Simulation summary

| formula | space group | case | method | result | measured |
|---|---|---|---|---|---|
| Fe3Sb | Pm-3m, #221 | - | PBEsol | Debye temperature from elastic constants 329.0 K | - |
| beta-PbO2 | P42/mnm | - | PET-OMat-S (machine-learned potential) | volume 14.8 Å3/atom | volume 13.88 Å³/atom (diffraction) |
| Sr2CdAlBi4 | I-4m2, #119 | constrained to the Sr2CdInBi4 lattice | PBE | average nearest-neighbour interatomic distance 3.274 Å; average Al-site bond length (12 nearest neighbors) 3.419 Å | - |
| CaMg2Sb2 | P-3m1, #164 | - | PBEsol | volume 27.8 Å3/atom | volume 28.51 Å³/atom (diffraction) |
| Al5C3N | P63/mmc | +2% uniaxial strain along [0001] | PBEsol | average transverse strain -0.323 % | - |
| Au6SnGe | Pmm2 | - | PBEsol | theoretical density 15.94 g/cm³; average nearest-neighbour interatomic distance 2.868 Å; cell length a 4.894 Å; cell length b 5.825 Å; c lattice constant 5.017 Å; average Au-site bond length (12 nearest neighbors) 2.935 Å | - |
| CuZnSn2O6 | R3, #146 | at p = 8 GPa | HSE06 | highest spin moment of any atom 0.700 μB | - |
| Ag2As2S3Te3 | Cm | on the lattice of Ag2Sb2S3Te3 | PBE | mean density of states in a window of roughly ±0.2 eV centred on E_F 0.337 states/eV per atom | - |
| HfTaCN | R3m, #160 | - | PBE | E_f -1.11 eV atom⁻¹ | - |
| MoTaS4 | P-6m2, #187 | - | rev-vdW-DF2 | mean density of states in a window of roughly ±0.2 eV centred on E_F 0.394 states/eV per atom | - |
| trivanadium tetrasulfide | P63/m, #176 | ε_[11-20] = +0.8%, uniaxial | r2SCAN | calculated bandgap energy 0.00 eV | - |
| In4NPAs2 | P-42m | - | PBEsol | volume 23.8 Å3/atom | - |